Cl6CsRb2Sc (#14) by r2SCAN+rVV10 => volume per atom 33 Å3/atom
Ac3Cl6N (#2) by r2SCAN+rVV10 => volume per atom 29 Å3/atom
TiTe (P-6m2) by DFT (r2SCAN) => volume per atom 21 Å3/atom; vs expt.: TiTe (P63/mmc): volume = 20.34 Å³/atom (diffraction)
Ga3In2Zn2 (#12) by DFT (r2SCAN) => volume per atom 19 Å3/atom
Ra2ScPuO6 (Fm-3m) by DFT (r2SCAN) => volume per atom 16 Å3/atom
AsPdTm (#62) by DFT (r2SCAN) => volume per atom 19 Å3/atom
Fr2GeS4 (#12) by r2SCAN+rVV10 => volume per atom 33 Å3/atom
Zr4Zn3In (P4/mmm) by DFT (r2SCAN) => volume per atom 19 Å3/atom
Pt3GaSi2 (P21/m) by DFT (r2SCAN) => volume per atom 15 Å3/atom
La4NiS7 (#12) by DFT (r2SCAN) => volume per atom 25 Å3/atom
BrClCs4H2 (#10) by r2SCAN+rVV10 => volume per atom 38 Å3/atom
IrNi4Ta (#216) by DFT (r2SCAN) => volume per atom 12 Å3/atom
elemental selenium (#154) by r2SCAN+rVV10 => volume per atom 28 Å3/atom; vs expt.: Se (P21/c): volume = 30.13 Å³/atom (diffraction)
Cl8Ga2InK (#164) by r2SCAN+rVV10 => volume per atom 35 Å3/atom
AsBaNb (#129) by r2SCAN+rVV10 => volume per atom 30 Å3/atom
Sb2ScY (#59) by r2SCAN+rVV10 => volume per atom 27 Å3/atom
Ni2Pd5Pt2 (C2/m) by DFT (r2SCAN) => volume per atom 14 Å3/atom
Ba4Pu3MoO12 (P-1) by r2SCAN+U => volume per atom 16 Å3/atom
IrNi2Zn3 (#164) by DFT (r2SCAN) => volume per atom 12 Å3/atom
AsCeN2Pa (#107) by DFT (r2SCAN) => volume per atom 18 Å3/atom
ZrRh2Au (P4/mmm) by DFT (r2SCAN) => volume per atom 16 Å3/atom
Al3Sc5Ti (#193) by DFT (r2SCAN) => volume per atom 21 Å3/atom
Li3PaSe6Sn2 (#12) by DFT (r2SCAN) => volume per atom 24 Å3/atom
Al3BiPd12 (#123) by DFT (r2SCAN) => volume per atom 15 Å3/atom
Cl5CsHf (#71) by r2SCAN+rVV10 => volume per atom 30 Å3/atom
Pd3Pt2Au4 (C2/m) by DFT (r2SCAN) => volume per atom 16 Å3/atom
Al8Ir4V3 (#221) by DFT (r2SCAN) => volume per atom 14 Å3/atom
RuPdGa2 (Fm-3m) by DFT (r2SCAN) => volume per atom 14 Å3/atom
AlPd8Sn2 (#71) by DFT (r2SCAN) => volume per atom 16 Å3/atom
Mn6Mo6P7 (#174) by DFT (r2SCAN) => volume per atom 14 Å3/atom
Cu7Au3Al4 (C2/m) by DFT (r2SCAN) => volume per atom 14 Å3/atom
BePTa2 (#11) by DFT (r2SCAN) => volume per atom 13 Å3/atom